DFT results

Compound & Symmetry & System & lab value & Functional & Computed E$_{gap}$ [eV] \\
\hline
orthorhombic Al$_2$CoPd$_6$ & Fmmm, no. 69 & +2% biaxial strain parallel to (001) & - & PBEsol+DMFT & 0.00 \\
La2PdCuSi4 & Amm2 & - & - & MN12-SX & 0.00 \\
S & C2/c & at 2 GPa & S (native sulfur, Fddd) at ambient pressure: band gap = 2.6 eV (approximate) & rev-vdW-DF2 & 1.77 \\
cubic Hf$_{15}$Ru & Pm-3m, no. 221 & - & - & PBEsol+DMFT & 0.00 \\
monoclinic Mo$_2$Se$_5$Te$_3$VW & Pm, no. 6 & pressure: 3 GPa & - & rev-vdW-DF2 & 0.00 \\
TiAu2Al & P4/mmm & - & - & HSE06 & 0.00 \\
tetragonal HfRh$_4$SiZn$_2$ & P4/mmm, no. 123 & - & - & HSE06 & 0.00 \\
MgGeBi₂ & P4/mmm, #123 & lattice fixed to that of MgSnBi₂ & - & HSE06 & 0.00 \\
rhombohedral Ag$_3$F$_7$Ge & R3m, no. 160 & ε = +3% along [11-20], all other strain components zero & - & GW (G0W0@HSE06) & 4.02 \\
tetragonal MnRh$_2$Sb & I4/mmm, no. 139 & - & - & HSE06 & 0.00 \\
trigonal Se$_2$TaTe$_2$Zr & P-3m1, no. 164 & pressure: 0.5 GPa & - & rVV10 & 0.00 \\
hexagonal Cl$_3$KZr & P6$_3$/mmc, no. 194 & - & - & r2SCAN+SOC & 0.00 \\
K2Mn2STeSe & Cm & - & - & r²SCAN & 1.08 \\
tetragonal Cu$_2$PdSi & I4/mmm, no. 139 & - & - & WC & 0.00 \\
CaPtO3 & Cmcm & +2.25% shear strain between [100] and [010] & - & HSE06 & 3.02 \\
triclinic BrClILa & P-1, no. 2 & - & - & PBEsol & 2.65 \\
orthorhombic CoNi$_2$Pt$_3$V$_3$ & Imm2, no. 44 & - & - & HSE06 & 0.00 \\
trigonal CdHg$_3$Se$_8$Zn$_4$ & P3m1, no. 156 & -1.6% biaxial strain parallel to (10-10) & - & HSE06 & 0.70 \\
cubic NiSeTe & P2$_1$3, no. 198 & pressure: 5 GPa & - & HSE06 & 0.00 \\
orthorhombic Ag$_2$CuLi$_3$ & Amm2, no. 38 & -2% biaxial strain parallel to (001) & - & PBEsol & 0.00 \\
orthorhombic CHfTa$_2$ & Cmmm, no. 65 & - & - & HSE03 & 0.00 \\
tetragonal Ag$_4$Ca$_2$Ge$_3$Sc & P-4m2, no. 115 & - & - & r²SCAN & 0.00 \\
chalcostibite CuSbS2 & Pnma & - & band gap = 1.5 eV & M06-SX & 2.07 \\
PbC2O4 & C2/c & +1.6% biaxial strain in the (010) plane & - & SCAN & 3.27 \\
cubic AgCl$_6$Cs$_2$Ir & Fm-3m, no. 225 & - & - & r2SCAN0 & 3.26 \\
Cd2As3I & C2/c & -1% biaxial strain in the (010) plane & - & HSE06@PBE & 1.31 \\
orthorhombic scandium niobate & Cmmm, no. 65 & +1.6% [100] uniaxial strain & unstrained ScNbO4 (monoclinic wolframite-type, P2/c): band gap = 4.8 eV (powder, UV-vis diffuse reflectance) & HSE06 & 3.56 \\
monoclinic Ga$_7$P$_6$Sb & Cm, no. 8 & - & - & evGW0@r2SCAN & 1.68 \\
orthorhombic MoS$_8$W$_3$ & Imm2, no. 44 & pressure: 2 GPa & Mo0.25W0.75S2 (alloy, P63/mmc): optical gap = 1.9 eV (1 layer, reflectance contrast at room temperature) & HSE06 & 1.37 \\
monoclinic tetrafluoroethylene & P2$_1$/c, no. 14 & pressure: 2 GPa & - & BLYP+D3(BJ) & 4.84 \\
tetragonal CsK$_3$S$_2$ & P-4m2, no. 115 & - & - & r²SCAN & 2.35 \\
monoclinic C$_8$H$_2$F$_4$O$_4$ & C2/m, no. 12 & pressure: 4.5 GPa & - & HSE06+D3 & 5.18 \\